With r²SCAN+rVV10, we obtain for CsGdHgTe3 in Cmcm a ΔH_f of -1.18 eV atom⁻¹.
With r²SCAN, we obtain for GaZn2Cu in P4/mmm, tetragonal a reflectivity at 450 nm of 74 %, a reflectivity at 550 nm of 71 %, a reflectivity at 633 nm of 74 % and a reflectivity at 650 nm of 74 %.
Calculations on AgNiLa2 in P21/m, monoclinic with r²SCAN yield an ε″ (interband, 3 eV) of 9.9 and an ε″ (interband, 5 eV) of 5.0.
Calculations on AgK3O2 in Pnnm, orthorhombic with r²SCAN yield a mean atomic volume of 22.2 A^3/atom. As measured, AgK3O2 (P212121) has a volume of 21.24 Å³/atom (diffraction).
Calculations on TiRbCs2Br6 in Pmmn, orthorhombic with r²SCAN+U+rVV10 yield a saturation magnetisation μ_0M_s of 0.030 T.
With r²SCAN, we obtain for TaNiRhCu in I-4m2 a reflectivity at 450 nm of 55 %, a reflectivity at 550 nm of 56 %, a reflectivity at 633 nm of 53 % and a reflectivity at 650 nm of 52 %.
Calculations on SiPN3 in Cc with r²SCAN yield a d_NN(P–N) of 1.53 Å and a d_NN(Si–N) of 1.64 Å.
With r²SCAN, we obtain for Bi2SnRh3 in Cmcm, orthorhombic an unscreened plasma energy of the conduction electrons of 5.34 eV, a minimum principal-axis bare plasma energy ħω_p,min of 4.62 eV, a lowest plasmon excitation energy of 15.78 eV, a quasi-static Q_LSPR (−ε_1/ε_2) at 633 nm of 0.48, a solar-weighted absorptance of an optically thick sample of 38 % and a visible light transmittance of a 10 nm film of 36 %.
With r²SCAN, we obtain for AgMg11Sr in C2/m, monoclinic a reflectivity at 450 nm of 82 %, a reflectivity at 550 nm of 82 %, a reflectivity at 633 nm of 81 % and a reflectivity at 650 nm of 81 %.
Calculations on Sr2HfPt4Ga3 in P-4m2 with r²SCAN yield a CIE L* of 75, a redness (a*) of 6, a CIE b* of 2 and a C*_ab of 6.
With r²SCAN+U, we obtain for VAlIn2O6 in R3, rhombohedral an electron effective mass m* of 0.54 m₀.
With r²SCAN, we obtain for Mg2Rh3Sb2 in R3m an ε″ (interband, 3 eV) of 8.4 and an ε″ (interband, 5 eV) of 7.2.